With DFT-r2SCAN, we obtain for As1 C2 Cl1 V4 (space group P-6m2) a mean atomic volume of 12.1 A^3/atom.
Calculations on α-germanium(II) telluride (space group R3m) with PET-OMat-S (machine-learned potential) yield a G_H of 19.47 GPa, a VRH Young's modulus of 47.84 GPa, an elastic stiffness constant C11 of 71.55 GPa, an elastic stiffness constant C12 of 20.02 GPa, an elastic stiffness constant C13 of 18.90 GPa and an elastic stiffness constant C33 of 29.77 GPa. Experiment gives it a shear modulus of 23.4 GPa (ultrasonic pulse-echo time of flight) and a Young's modulus of 50.9 GPa (resonant ultrasound spectroscopy at room temperature).
With WC, we obtain for K2TaNbO6 (space group Pmm2) an average electron effective mass of 0.40 m0.
Calculations on zinc-blende SnGe with DFT-PBEsol yield a mean atomic volume of 28.6 A^3/atom.
Calculations on a two-dimensional (2D) nanosheet of Bi1 Sb3 Se6 with DFT-HSE06 yield an EA of 4.75 eV.
Calculations on KYHf2O6 (potassium yttrium hafnium oxide) (space group Amm2) with MACE-MPA-0 (machine-learned potential) yield a lowest optical phonon frequency at Γ (imaginary shown as negative) of -51.18 cm⁻¹.
With DFT-PBE, we obtain for Ca2Bi2O5 (calcium bismuth oxide) (space group P2_1/c) a formation energy from the elements of -1.98 eV per atom.
Calculations on BaSrRu2O6 (barium strontium ruthenium oxide) (space group Imm2) (-1% biaxial strain in the (001) plane) with DFT (LDA) (remark: doubtful) yield an electronic density of states near the Fermi level (within about 0.2 eV) of 0.818 states/eV per atom.
Calculations on Cd5Zn5S2Te8 (space group Cm) (+2% biaxial strain in the (100) plane, other dimensions held) with MACE-MPA-0 (machine-learned potential) yield an energy difference ΔE with respect to the unstrained lattice of 7.060 meV per atom and a ⟨σ_∥⟩ (tension positive) of 1.735 GPa.
Calculations on 2H-silver gallate (-3.6% biaxial strain in the (0001) plane) with DFT-PBE yield a harmonic mean of the directional hole effective masses of 1.235 m0, an energy difference ΔE with respect to the unstrained lattice of 31.36 meV per atom and a ⟨σ_∥⟩ (tension positive) of -11.73 GPa.
With rev-vdW-DF2, we obtain for Mo1 S2 Ta1 Te2 (space group P-6m2) (+0.8% uniaxial strain along [0001]) an a-axis length of 3.316 Å, a unit cell dimension c of 13.66 Å, a density of 7.609 g/cc, a nearest-neighbor distance averaged over all atoms of 2.629 Å, a smallest first-neighbour distance of tellurium of 2.812 Å and a first-shell Te bond distance (max.) of 2.812 Å.
With LDA+SOC, we obtain for the Ta-Ru-Ag compound TaRu2Ag (space group Fm-3m) (at 5 GPa) an electronic density of states near the Fermi level (within about 0.2 eV) of 1.256 states/eV per atom and a mean magnitude of the group velocity on the Fermi surface of 3.113 10⁵ m/s.
Calculations on the Mg-Y-Ni-Li compound MgY2NiLi (space group Cmmm) with DFT (LDA) yield an electronic density of states near the Fermi level (within about 0.2 eV) of 0.684 states/eV per atom.
Calculations on PbZnSnSe4 (lead zinc tin selenide) (space group I-4) with r2SCAN+rVV10 yield an average electron effective mass of 0.56 m0.
With SevenNet-0 (machine-learned potential), we obtain for Sc2GaAlO6 (space group Cm) a lowest optical phonon frequency at Γ (imaginary shown as negative) of 73.45 cm⁻¹.
Calculations on In2Ga3AlN6 (indium gallium aluminum nitride) (space group Cm) with MACE-MPA-0 (machine-learned potential) yield a G_H of 76.66 GPa and a VRH Young's modulus of 195.7 GPa.
With SevenNet-0 (machine-learned potential), we obtain for Mo2Co (space group I4/mcm) a mean atomic volume of 14.2 A^3/atom.
With PET-OMat-S (machine-learned potential), we obtain for a two-dimensional (2D) nanosheet of Mo2 Nb1 S5 Se1 a formation energy from the elements of -0.91 eV per atom.
With PW91, we obtain for Mg2Pt (space group P6222) an electronic density of states near the Fermi level (within about 0.4 eV) of 0.339 states/eV per atom.
With DFT-PBE, we obtain for Li2Ni3NbO8 (lithium nickel niobium oxide) (space group P6_3mc) (-3% biaxial strain in the (0001) plane) (remark: doubtful: the average over energy may be far from the value at the Fermi level itself, and can even change the other way) an electronic density of states near the Fermi level (within about 0.4 eV) of 0.366 states/eV per atom and a spin polarization near the Fermi level of 84.12 %.
Calculations on ScCuS2 (space group P3m1) with PBE+U yield an average electron effective mass of 0.87 m0.
Calculations on KLaTi2O6 (space group Amm2) with DFT-PBE yield a lowest optical phonon frequency at Γ (imaginary shown as negative) of 59.29 cm⁻¹, a mean electronic dielectric constant ε_∞ of 6.098 and a polarization-averaged long-wavelength refractive index of 2.470.
With GW (G0W0 from PBE), we obtain for wurtzite SiGe (at 2 GPa) a theoretical E_gap of 0.87 eV. In the lab, Si0.5Ge0.5 (alloy, amorphous) shows an optical gap of 1.45 eV (film, hydrogenated a-Si,Ge:H, about 50 at.% Ge, glow discharge, Tauc plot).
With GFN1-xTB (tight binding), we obtain for WMoS4 (space group P-6m2) (+0.5% uniaxial strain along [0001]) (remark: doubtful: it relaxed to a cell whose proportions differ from the given one's by over 8%) an energy difference ΔE with respect to the unstrained lattice of 0.107 meV per atom and a σ_uniaxial (tensile > 0) of 0.407 GPa.